Calculated properties

Compound & Symmetry & Case & Theory & Remark & Result & lab value \\
\hline
TiVS3 & P21/m & - & DFT-r2SCAN & - & daylight transmittance at a film thickness of 10 nm 55 %; LSPR quality factor −ε′/ε″ (λ = 633 nm) 0.00; 633 nm reflectivity 31 %; reflectance difference between polarizations at 633 nm 8 points; avg. imaginary dielectric constant from band-to-band transitions (800–2500 nm) 15.2; spectrally averaged (700–1350 nm) volume-normalised absorption of a small nanosphere in water 7.5 μm² per μm³ & - \\
CaO$_4$Rh$_2$ & No. 62 & - & r2SCAN, quasi-harmonic to first order & - & direction-averaged linear expansion coefficient α$_L$(300 K) computed with the r2SCAN functional 7.02 ppm/K; average linear thermal expansion coefficient from 300 to 1000 K calculated with r2SCAN 8.5 ppm/K; average Grüneisen parameter at 300 K (r2SCAN) 1.43; α$_V$ B$_T$ (300 K, r²SCAN) 4.12 MPa/K & - \\
Cu$_2$GaInS$_4$ & No. 121 & - & r2SCANh & without LO-TO splitting & maximum zone-center phonon frequency (no LO-TO splitting) 368 cm⁻¹ & - \\
Sr5Al5Sn & P-6m2 & - & the Boltzmann equation for a metal (r2SCAN, scaled by Ziman's formula, with PBEsol's spin-orbit correction) & - & electrical resistivity due to phonon scattering at 77 K in the Ziman approximation, using r2SCAN with any correction for spin-orbit interaction 9.55 μΩ cm & - \\
ilmenite-type sodium niobium oxide & No. 148 & - & DFT-r2SCAN & - & ε$_∞$ (r2SCAN) 3.75 & - \\
Mg3ZnO4 & Pm-3m & light: 220, lifetime: 1, gap: HSE06, bands: semilocal & AMSET (on r2SCAN's bands) & - & electron mobility μ$_n$ in the solar cell 247.5 cm2/V·s; μ$_p$ in the cell 50.0 cm2/V·s & - \\
TlMn2S4 & P2/m & - & DFT-r2SCAN & - & ΔE$_f$ -0.8 eV atom⁻¹ & - \\
In3PTe3 & Pmn21 & - & r2SCAN+rVV10 & - & calculated Kane energy at the minimum direct band gap 0.84 eV; calculated blueshift of the optical absorption onset from the electronic band gap 0.84 eV & - \\
Yb2(CN2)3 & R-3c & - & DFT-r2SCAN & - & ΔE$_f$ -0.7 eV atom⁻¹ & - \\
In3SnO6 & R-3 & - & DFT-HSE06 & - & theoretical density 6.90 g/cc; signed distance to the hull of all other phases (positive above) 124 meV atom⁻¹ & - \\
(310) GeO$_{20}$Sb$_{12}$ surface & No. 197 & - & DFT-r2SCAN & - & γ$_{surf}$ 0.4 J/m^2 & - \\
RhAl5 & I4/mcm & - & DFT-r2SCAN & - & cell volume per atom 16 Å³ per atom & - \\
Bi$_2$FeNaO$_6$ & No. 146 & - & r2SCAN+U & - & cell volume per atom 13 Å³ per atom & - \\
(001) La$_5$O$_{12}$Pt$_2$ surface & No. 12 & - & DFT-r2SCAN & - & γ$_{surf}$ 1.0 J/m^2 & - \\
Ga2BiP & I-42d & temperature: 300, mass of: Bi, mass: 70.0 & Boltzmann equation in r2SCAN+rVV10, with Bi's mass set to 70 & - & Tr(κ$_{ph}$)/3 at T = 300 K from the phonon Boltzmann equation at the r2SCAN level, with one atomic species assigned a different mass 19.80 W/mK; r2SCAN Boltzmann-transport lattice thermal conductivity κ$_l$ along the best-conducting direction at 300 K after mass substitution on one element 20.22 W/mK; lattice thermal conductivity along the least conductive direction at 300 K (BTE, r2SCAN, one element's atomic mass modified) 18.95 W/mK; κ$_L$,max/κ$_L$,min at 300 K (r²SCAN, BTE, mass of one element modified) 1.07; orientationally averaged lattice thermal conductivity κ$_l$ at 300 K with monoisotopic elements and mass substitution on one species (Peierls–Boltzmann equation, r2SCAN) 20.13 W/mK; mean phonon Γ/ω at 300 K (r2SCAN BTE, atomic mass of one species altered) 0.80 % & - \\
Al4GeSb2Te & I-42m & - & strained cells' levels (r2SCAN, without spin-orbit coupling) & - & valence-band deformation potential 1.9 eV & - \\
(111) CrB-type GaSc surface & - & - & DFT-r2SCAN & - & γ$_{surf}$ 1.2 J/m^2 & - \\
tetragonal dimanganese boride & No. 140 & - & DFT-r2SCAN & - & cell volume per atom 9 Å³ per atom & volume 9.29 Å³/atom (diffraction) \\
(0001) LaPd$_5$ surface & No. 191 & - & DFT-r2SCAN & - & γ$_{surf}$ 1.5 J/m^2 & - \\
BiLi$_3$O$_4$ & No. 31 & - & HSE06, with r2SCAN's spin-orbit correction & - & calculated band gap energy E$_g$ of the photodiode material 2.99 eV & - \\
Cu$_2$MgSnTe$_4$ & No. 121 & temperature: 900, bands: hse06, carriers: electrons, doping: 19 & perturbation theory (r2SCAN) & - & ε$_∞$ (AMSET input) 11.8 & - \\
C$_3$Ti$_5$V & No. 12 & - & DFT-r2SCAN & - & ΔE$_f$ -0.7 eV atom⁻¹ & - \\
K$_2$Na$_3$P$_3$Si & No. 62 & - & HSE06+D3 & - & ΔE$_f$ -0.5 eV atom⁻¹ & - \\
MoO$_6$V$_3$ & No. 146 & double counting: fixed, kelvin: 600 & r2SCAN+DMFT at 600 K with a fixed double counting, paramagnetic & - & PM-state E$_{gap}$ (DMFT) 0.0 eV; largest DMFT instantaneous on-site magnetic moment (z component) 2.27 μ_B & - \\
Th2S3-type titanium sesquioxide & - & - & DFT-r2SCAN & - & phonon thermal conductivity κ$_{ph}$ in the direction where it is highest, from the Boltzmann equation with r2SCAN at 300 K 26.09 W/mK & - \\
rhombohedral yttrium oxide fluoride & No. 166 & - & r2SCAN+rVV10 & - & theoretical density 5.28 g/cc; signed distance to the hull of all other phases (positive above) -31 meV atom⁻¹; energy of cohesion 6.96 eV atom⁻¹ & density 5.23 g/cm³ (rhombohedral, powder, X-ray density, X-ray diffraction) \\
Au$_3$In$_4$La & No. 123 & - & r2SCAN+rVV10, for the best-conducting or the mean polarisation & - & lowest plasmon excitation energy (polarization-averaged or polarized along the best-conducting direction) 11.06 eV & - \\
Au$_3$NaO$_4$ & No. 223 & - & DFT-HSE06 & - & calculated E$_{gap}$ 0.0 eV & - \\
HgCd4S5 & R3m & - & DFT-r2SCAN & - & ΔE$_f$ -0.7 eV atom⁻¹ & - \\
stannite CuInSe$_4$Zn$_2$ & - & - & PBEsol, with HSE06's band energies & - & acoustic-mode share of the resistance to electron transport, to the nearest 5 percent 0.00 %; electron transport lifetime τ$_{tr}$ 130 fs; μ$_e$ (best axis, full e–ph matrix elements) 2100 cm2/V·s; abs(S) at n$_e$ = 10¹⁸ cm⁻³ (same model) 200 μV/K; HSE06 electron DOS effective mass 0.12 m₀; μ$_e$ ⊥ c (tetragonal, trigonal or hexagonal) 2100 cm2/V·s & - \\
Br$_6$SbTl$_3$ & No. 14 & - & HSE06+D3 & - & total magnetic moment per atom 0.0 μB per atom & - \\
AsO$_2$Tl & No. 29 & - & r2SCAN+rVV10 & - & theoretical density 7.04 g/cc; signed distance to the hull of all other phases (positive above) -12 meV atom⁻¹; energy of cohesion 3.95 eV atom⁻¹ & - \\